With PET-OMAD-S+D3(BJ) (machine-learned potential), we obtain for C24H28N2O4 (C2/c) a cell volume per atom of 8.7 Å³ per atom. Measurements on C24H28N2O4 (C2/c) find a volume of 9.47 Å³/atom (173 K, diffraction). With DFT-PBEsol, we obtain for MnO (Cm, #8) (under an applied pressure of 2 GPa) a cell volume per atom of 11.8 Å³ per atom. Measurements on MnO (Fm-3m) at ambient pressure find a volume of 10.97 Å³/atom (diffraction). With r2SCAN-L, we obtain for HfTa (Pm-3m) (-1.5% biaxial strain in the (001) plane) a cell volume per atom of 20.0 Å³ per atom. Calculations on ZrSe3 (P21/m) with vdW-DF-C09 yield a cell volume per atom of 23.4 Å³ per atom. In experiments on it, the volume is 23.74 Å³/atom (diffraction). With GFN1-xTB (tight binding), we obtain for Pt3NbS8 (P-3m1, #164) (remark: doubtful: it relaxed to a cell whose proportions differ from the given one's by over 8%) a cell volume per atom of 16.4 Å³ per atom. With PET-MAD-S 1.6 (machine-learned potential), we obtain for Nb4O5 (P42/nmc) (+2.4% biaxial strain in the (100) plane) a cell volume per atom of 12.2 Å³ per atom. In the lab, unstrained Nb4O5 (P42/nmc) shows a volume of 11.83 Å³/atom (diffraction). Calculations on Pb3Sb2O8 (C2/m, #12) (-3% isotropic strain within the (001) plane) with r2SCAN+rVV10 yield a cell volume per atom of 15.6 Å³ per atom. Calculations on Zr4VN5 (R-3m) with BEEF-vdW yield a cell volume per atom of 11.5 Å³ per atom. Calculations on BaHgAsF (P4/nmm) (at 3 GPa) with PET-MAD-S 1.6 (machine-learned potential) yield a cell volume per atom of 22.2 Å³ per atom. With hybrid DFT (HSE06), we obtain for LiAlSe2 (Fdd2) a cell volume per atom of 23.1 Å³ per atom. Calculations on Ba3SrNi4O8 (Imm2) (+0.5% uniaxial strain along [001]) with DFT-PBEsol yield a cell volume per atom of 15.1 Å³ per atom. With HSE12, we obtain for V2ScB6 (P6/mmm, #191) a cell volume per atom of 8.2 Å³ per atom. With PET-OMAD-S (machine-learned potential), we obtain for Al4NP2Sb (P1) a cell volume per atom of 20.0 Å³ per atom. With PET-OMat-S (machine-learned potential), we obtain for GaAlAg2Mg12 (Cmmm, #65) (-1% isotropic strain within the (001) plane) a cell volume per atom of 20.8 Å³ per atom. With DFT (r2SCAN), we obtain for In2ZnAg (R-3m, #166) (-1.2% isotropic strain within the (0001) plane) a cell volume per atom of 20.3 Å³ per atom. Calculations on K3NaAg2SbBi (Pm, #6) (ordered, space group Pm, 52% unlike pairs) with hybrid DFT (HSE06) yield a cell volume per atom of 33.8 Å³ per atom.